PBEsol gives Sc<sub>2</sub>Pd<sub>3</sub>PtZn<sub>3</sub> (space group Cm, monoclinic) an E<sub>f</sub> of -0.76 eV per atom. PET-MAD-S 1.6+D3(BJ) (machine-learned potential) gives AuGaS<sub>2</sub> (space group Cc, monoclinic) (remark: without LO-TO splitting) a highest optical phonon frequency at Γ of 402 cm^-1. r2SCAN+D4 gives a (001)-oriented surface of Rb<sub>2</sub>SbF<sub>5</sub> (space group Cmcm, orthorhombic) (film thickness 16.9 Å) (remark: doubtful: it includes the strain energy of another functional's geometry) a surface formation energy of 0.33 J/m2. HSE06 predicts that Bi substituting for Se in MgAgSe2O6 (space group C2/m) (1 in 6) (remark: doubtful: the cell isn't fully relaxed) has a density of states N(E) averaged over approximately E<sub>F</sub> ± 0.4 eV of 0.010 states/eV per atom. MACE-MPA-0+D3(BJ) (machine-learned potential) gives a (100)-oriented surface of GeO<sub>2</sub> (space group Pnma, orthorhombic) (film thickness 7.2 Å) a surface formation energy of 1.40 J/m2. vdW-DF predicts that a (100)-oriented surface of ordered Ge<sub>0.8</sub>Si<sub>0.2</sub> (space group C2/m, monoclinic) (11.5-Å-thick slab passivated with hydrogen) (remark: doubtful: it includes the strain energy of another functional's geometry) has a surface formation energy with respect to the bulk and H<sub>2</sub> molecules of 0.451 J/m2. BLYP predicts that CaTi<sub>2</sub>Ir<sub>2</sub> (space group I4/mmm, tetragonal) has a density of states N(E) averaged over approximately E<sub>F</sub> ± 0.2 eV of 0.843 states/eV per atom. HSE06 predicts that a (100)-oriented surface of LiZnPO<sub>4</sub> (space group I-4, tetragonal) (film thickness 4.7 Å) has a calculated minimum vertical band gap of 5.707 eV. r2SCAN predicts that a (110)-oriented surface of HfPtNiIn (space group F-43m, cubic) (film thickness 4.5 Å) has a density of states N(E) averaged over approximately E<sub>F</sub> ± 0.2 eV of 0.772 states/eV per atom. r2SCAN+D3(BJ) predicts that a (001)-oriented surface of TiV (space group P4/nmm, tetragonal) (film thickness 6.4 Å) has a density of states N(E) averaged over approximately E<sub>F</sub> ± 0.2 eV of 1.115 states/eV per atom. LDA predicts that a sheet of VSe2 (space group P-6m2) (1 layer) has a WF of 5.75 eV. As measured, VSe2 (P-3m1) has a work function of 5 eV (film, 1 layer, 300 K, synchrotron photoemission). SCAN+rVV10 gives a (110)-oriented surface of TaNi<sub>4</sub>Al<sub>5</sub> (space group P4/mmm, tetragonal) (film thickness 8.0 Å) (remark: doubtful: it includes the strain energy of another functional's geometry) a surface formation energy of 2.21 J/m2.